Computed values

orthorhombic Hf3Pb2CaO9 (space group Cmmm), pressurized to 1.5 GPa | r2SCAN meta-GGA | longest Hf–neighbour distance in the first coordination sphere: 2.062 Å | ΔV/V0: -0.812 %
tetragonal Ge2Sn2STe3 (space group P4mm) | r2SCAN meta-GGA | cell volume per atom: 28.3 A^3/atom
tetragonal Ga2AuNiZn4 (space group P4/mmm), at the lattice parameters of Zn4NiCuGa2 | HISS | density of states N(E) averaged over approximately EF ± 0.2 eV: 0.200 states/eV per atom
La2AsTe (space group Cmme) | GGA-PBEsol | density of states N(E) averaged over approximately EF ± 0.4 eV: 0.453 states/eV per atom | Voigt–Reuss–Hill shear modulus: 34.71 GPa | Young's modulus (Voigt–Reuss–Hill average): 88.64 GPa | ν_VRH: 0.277 | longitudinal wave velocity of the polycrystalline aggregate: 4.154 km s⁻¹ | S-wave velocity of the polycrystalline material: 2.307 km s⁻¹
orthorhombic Ca2Cs2H2Cl3F (space group Cmcm) | SevenNet-0+D3(BJ) (machine-learned potential) | S-wave velocity of the polycrystalline material: 2.275 km s⁻¹ | ΘD (elastic): 256.3 K
trigonal AlTi3Zr3Hf (space group P3m1) | OFR2 (remark: doubtful: it includes the strain energy of another functional's geometry) | ΔEf: -0.05 eV/atom
trigonal WSSe (space group P3m1) | DD-r²SCANH | calculated lowest direct bandgap: 1.602 eV; vs measured: WSSe (alloy, P63/mmc): optical gap 1.77 eV (1 layer, micro-photoluminescence peak)
trigonal MoV5 (space group P-3m1) | MACE-MPA-0 (machine-learned potential) | ΔEf: -0.05 eV/atom
monoclinic CrRbI3 (space group C2/m), AFM, alternating (001) planes | HSE06 hybrid DFT | magnetic moment: 0.00 Bohr magnetons per atom
MgSnCSe (space group Aem2) | GGA-PBEsol | cell volume per atom: 20.8 A^3/atom
SnReSe4 (space group P2/m) | r2SCAN meta-GGA | density of states N(E) averaged over approximately EF ± 0.2 eV: 0.485 states/eV per atom | spin polarization around the Fermi energy: 5.65 % | maximum site-projected spin moment: 1.798 Bohr magnetons
orthorhombic InNi5 (space group Cmmm), FM ordering | WC | density of states N(E) averaged over approximately EF ± 0.4 eV: 1.389 states/eV per atom | spin polarization around the Fermi energy: -28.31 % | maximum site-projected spin moment: 0.317 Bohr magnetons